Al2Ga3InN3P3 (space group #157); PBE; bulk modulus: 104 GPa
Al2La3O9Ti (space group #65), +1.6% biaxial strain in the (001) plane; r2SCAN; density of states within about 0.4 eV of the Fermi level: 0.192 states/eV per atom; spin polarisation near the Fermi level: 70.38 %; largest spin moment on one atom: 0.717 μB; energy relative to the unstrained cell: 5.782 meV/atom; mean in-plane stress, positive in tension: 5.309 GPa
Mn2OS (space group R-3m), spins alternating (10-10) planes; LDA; volume: 12.2 Å³/atom
HfO6Ti2 (space group #21); PBEsol; electron effective mass: 1.25 m_e
Co5Ge6HfNi (space group #35), at 5 GPa; r2SCAN (remark: doubtful: the cells may be in different spin or electronic states, so their differences needn't come from the stated change); change in volume: -3.447 %
CdS (space group #186), on the lattice of CdSe; r2SCAN; elastic constant C33: 64.35 GPa; elastic constant C44: 17.11 GPa; Poisson's ratio (Hill average): 0.252; longitudinal speed of sound in a polycrystal: 3.732 km/s; transverse speed of sound in a polycrystal: 2.148 km/s; elastic Debye temperature: 231.5 K [lab value: unstrained CdS (P63mc): Poisson's ratio 0.38, longitudinal speed of sound 4.5 km/s (single crystal, 300 K, piezoelectrically active mode), transverse speed of sound 1.8 km/s (300 K), Debye temperature 219 K; unstrained CdS (hexagonal, P63mc): C44 15.04 GPa (single crystal, constant electric field); unstrained CdS (wurtzite, P63mc): C33 93.8 GPa (300 K)]
AgNi (space group #187); MACE-MPA-0 (machine-learned potential); elastic constant C44: 32.80 GPa; Poisson's ratio (Hill average): 0.337; longitudinal speed of sound in a polycrystal: 4.346 km/s; transverse speed of sound in a polycrystal: 2.157 km/s; elastic Debye temperature: 295.0 K
SiO2 (space group P6222); Vashishta (force field); volume: 13.3 Å³/atom [lab value: volume 13.23 Å³/atom (diffraction)]